Formula, Symmetry, Case, measured, Functional, Result
monoclinic GeSi2, "C2/m, No. 12", -, -, PBE, calculated smallest direct gap 0.382 eV
zinc blende aluminum phosphide, "F-43m, No. 216", "biaxial ε∥ = -2%, (001) plane", "unstrained AlP (F-43m): refractive index 3.03 (near the band-gap wavelength); unstrained AlP (zincblende, F-43m): electronic permittivity 7.6 (300 K)", PBEsol, lowest q = 0 optical phonon frequency ν_opt (minus sign if imaginary) 443.6 1/cm; direction-averaged optical dielectric constant 8.304; isotropically averaged refractive index n(λ → ∞) 2.882; birefringence n∥ − n⊥ relative to the optic axis 0.038
orthorhombic magnesium hydride (MgH2), "Imma, No. 74", starting from the Imma phase, MgH2 (P42/mnm): volume 10.27 Å³/atom (diffraction), PBEsol, mean atomic volume 16.7 Å³/atom
rhombohedral Pb4Sb2S5Te2, "R-3m, No. 166", -1.6% uniaxial deformation along [1-100], -, r2SCAN, calculated electronic band gap 0.47 eV
cubic sodium selenoantimonate, -, "+2% (001) biaxial strain, out-of-plane dimension fixed", -, HSE03, calculated smallest direct gap 1.693 eV
rhombohedral In4Ga3P6As, "R3m, No. 160", -, -, GFN1-xTB (tight binding), mean atomic volume 24.5 Å³/atom
Hf2S2SeTe, Pm, -0.5% uniaxial strain along [010], -, PBE+D3(BJ), strain energy per atom 0.206 meV atom⁻¹; uniaxial stress σ (positive in tension) -0.490 GPa
monoclinic Cd3ZnSe2Te2, "Cm, No. 8", -1% uniaxial deformation along [001], -, LDA, calculated electronic band gap 0.44 eV
CuFeCl4, -, "sheet, +0.5% biaxial strain in its plane", -, PBEsol, "density of states within about 0.2 eV of the Fermi energy 0.528 states/eV per atom; electron spin polarization in an energy window around EF -94.32 %; maximum site-projected spin moment 3.616 μ_B; strain energy per atom 0.013 meV atom⁻¹; average in-plane stress σ2D (+ tensile, − compressive) 0.235 N/m"
perovskite cesium calcium fluoride, -, applied [110]–[001] shear of +1.12%, -, PBE0@PBE, calculated smallest direct gap 10.16 eV
trigonal AuCdSn2, "P-3m1, No. 164", "biaxial ε∥ = -1.5%, (10-10) plane", -, PBEsol, c-axis length 5.524 angstrom; theoretical density 9.375 g/cc; avg. NN distance rNN 2.800 angstrom; minimum first-shell coordination distance d_min of Sn 2.837 angstrom; longest center-to-vertex distance in the Sn coordination polyhedron 3.063 angstrom; out-of-plane strain normal to (10-10) 1.952 %
Ba3Sn2TiO9, P4/mmm, +1.6% biaxial strain in the (100) plane, -, PBEsol, electron band mass 0.24 m₀